{"formula": "MnCoLi₆N₄", "sg": "I222", "case": "+1.5% (001) biaxial strain, out-of-plane dimension fixed", "xc": "WC", "remark": "doubtful", "N(E) within ~0.4 eV of EF [states/eV per atom]": 0.417, "E(ε) − E(0) [meV/atom]": 3.947, "average in-plane stress (tensile positive) [GPa]": 4.593}
{"formula": "Fe3NiB4", "sg": "Pmn21", "case": "+2.25% biaxial strain in the (100) plane", "xc": "SCAN", "N(E) within ~0.4 eV of EF [states/eV per atom]": 0.556, "spin polarization around the Fermi energy [%]": -30.24, "highest spin magnetic moment among all atomic sites [μ_B]": 1.968}
{"formula": "Hf₃ZrSi₈", "sg": "Cm", "case": "with the lattice vectors of ZrTi₃Si₈", "xc": "DFT-r2SCAN", "N(E) within ~0.4 eV of EF [states/eV per atom]": 0.196}
{"formula": "NbHf₃O₈", "sg": "P-4m2", "xc": "DFT (LDA)", "remark": "doubtful", "N(E) within ~0.4 eV of EF [states/eV per atom]": 0.262}
{"formula": "Ru₃O₄", "sg": "Fd-3m", "xc": "DFT (LDA)", "N(E) within ~0.4 eV of EF [states/eV per atom]": 1.127, "spin polarization around the Fermi energy [%]": -10.01, "highest spin magnetic moment among all atomic sites [μ_B]": 0.360}
{"formula": "scheelite-type CrYO₄", "case": "+1% biaxial strain parallel to (001)", "xc": "SCAN", "N(E) within ~0.4 eV of EF [states/eV per atom]": 0.238, "spin polarization around the Fermi energy [%]": 99.99, "highest spin magnetic moment among all atomic sites [μ_B]": 1.006}
{"formula": "PtMn", "sg": "P4/mmm", "xc": "DFT-PBEsol", "N(E) within ~0.4 eV of EF [states/eV per atom]": 0.591, "highest spin magnetic moment among all atomic sites [μ_B]": 3.444, "experiment": "ordered moment 4.3 μB (for Mn, atomically ordered)"}
{"formula": "Mo₂HfN₃", "sg": "P6₃/mmc", "case": "+1% biaxial strain parallel to (11-20)", "xc": "DFT-r2SCAN", "N(E) within ~0.4 eV of EF [states/eV per atom]": 0.333, "E(ε) − E(0) [meV/atom]": 4.327, "average in-plane stress (tensile positive) [GPa]": 6.729}
{"formula": "Hf4Ti3N7", "sg": "C2/m", "case": "+2% uniaxial strain along [010], other dimensions held", "xc": "DFT-r2SCAN", "N(E) within ~0.4 eV of EF [states/eV per atom]": 0.386, "E(ε) − E(0) [meV/atom]": 6.614, "longitudinal stress in uniaxial tension (+) or compression (−) [GPa]": 9.759}
{"formula": "CoRhRu₂", "sg": "Pmm2", "xc": "DFT-r2SCAN", "N(E) within ~0.4 eV of EF [states/eV per atom]": 1.020, "highest spin magnetic moment among all atomic sites [μ_B]": 1.814}
{"formula": "In₃Ag₅Sb₄", "sg": "Pmm2", "case": "applied [001]–[010] shear of +5.4%", "xc": "DFT-PBEsol", "remark": "doubtful", "N(E) within ~0.4 eV of EF [states/eV per atom]": 0.375}
{"formula": "Be12Pt", "sg": "I4/mmm", "xc": "PW91", "N(E) within ~0.4 eV of EF [states/eV per atom]": 0.140}
{"formula": "α-IrNa₂O₃", "case": "-4.5% biaxial strain parallel to (001)", "xc": "DFT-PBE", "N(E) within ~0.4 eV of EF [states/eV per atom]": 0.473, "spin polarization around the Fermi energy [%]": -46.16, "highest spin magnetic moment among all atomic sites [μ_B]": 0.642, "E(ε) − E(0) [meV/atom]": 30.93, "average in-plane stress (tensile positive) [GPa]": -8.954, "experiment": "unstrained IrNa2O3 (C2/m): ordered moment 0.22 μB (single crystal, for Ir, single-crystal neutron diffraction)"}
{"formula": "V₃Ti₄N₇", "sg": "C2/m", "case": "under uniaxial strain of +1% in the [100] direction", "xc": "DFT-r2SCAN", "N(E) within ~0.4 eV of EF [states/eV per atom]": 0.463, "E(ε) − E(0) [meV/atom]": 1.237, "longitudinal stress in uniaxial tension (+) or compression (−) [GPa]": 4.124}
{"formula": "Ga", "sg": "Fmmm", "xc": "SCAN", "N(E) within ~0.4 eV of EF [states/eV per atom]": 0.323}
{"formula": "ZrW₃Se₈", "sg": "Pmm2", "case": "+1% uniaxial deformation along [001], cell otherwise fixed", "xc": "DFT-PBEsol", "N(E) within ~0.4 eV of EF [states/eV per atom]": 0.319}